W4CoP (space group P4/mcc, no. 124) by MS2 → density of states N(E) averaged over approximately EF ± 0.4 eV 0.474 states/eV per atom
Rb2AgI3 (space group P-3m1) by DFT-r2SCAN → ρ_calc 4.394 g/cc, ⟨dNN⟩ 3.402 Å, a-axis lattice constant 4.813 Å, cell parameter along the c axis 12.42 Å, average Rb-site bond length (6 nearest neighbors) 3.629 Å; vs experimental value: Rb2AgI3 (K2AgI3 type, Pnma): density 4.23 g/cm³ (single crystal, measured density)
Ga3P2As (space group P3m1, no. 156), lattice fixed to that of In3P2As by DFT-PBE → ⟨dNN⟩ 2.582 Å, average Ga-site bond length (4 nearest neighbors) 2.614 Å
ordered Hf0.5Zr0.5N (space group P-6m2, no. 187), +2.25% (10-10) biaxial strain, out-of-plane dimension fixed by DFT-PBEsol → ⟨dNN⟩ 2.268 Å, minimum distance from Hf to its nearest neighbors 2.260 Å, longest center-to-vertex distance in the Hf coordination polyhedron 2.294 Å
CuIn4AuSn4 (space group C2), +1.5% biaxial strain in the (001) plane, other dimensions held by PET-OMat-S (machine-learned potential) → strain energy 3.546 meV atom⁻¹, average of the two in-plane principal stresses (tension taken as positive) 1.437 GPa
fluorite-type nickel disilicide by DFT-PBE → density of states N(E) averaged over approximately EF ± 0.2 eV 0.304 states/eV per atom, average Fermi velocity 6.850 10⁵ m/s
tungsten disulfide (WS2) (space group P6_3/mmc, no. 194), -1.5% [1-100] uniaxial strain by PBE+D3(BJ) (remark: doubtful) → conduction-band effective mass 0.49 mₑ
MgSnZn2O4 (space group Cm, no. 8) by rev-vdW-DF2 → a-axis lattice constant 4.933 Å, lattice constant b 4.272 Å, cell parameter along the c axis 9.772 Å, ρ_calc 5.596 g/cc, ⟨dNN⟩ 2.027 Å, β angle of the conventional unit cell 103.2 °
Mg2PCl (space group R3m, no. 160), +2.4% (0001) biaxial strain, out-of-plane dimension fixed by MACE-MPA-0 (machine-learned potential) (remark: without LO-TO splitting) → maximum zone-center phonon frequency (no LO-TO splitting) 362 cm⁻¹
YScAl2O6 (space group P-3m1), +2.4% biaxial strain in the (10-10) plane, other dimensions held by DFT-HSE06 → calculated bandgap energy 5.3 eV
nickel carbonate (NiCO3) (space group R-3c, no. 167), [11-20] axis strained by +2%, remaining dimensions unchanged by DFT-r2SCAN → highest spin magnetic moment among all atomic sites 1.688 μ_B, strain energy 3.032 meV atom⁻¹, uniaxial stress σ (positive in tension) 5.896 GPa; vs experimental value: NiCO3 (R-3c): ordered moment 1.9 μB (for Ni, at 4.5 K, by neutron diffraction, on a powder)
Rb2MnTe2 (space group Ibam, no. 72), (001)-plane biaxial strain: -1.5% by PBEsol+U → highest spin magnetic moment among all atomic sites 4.497 μ_B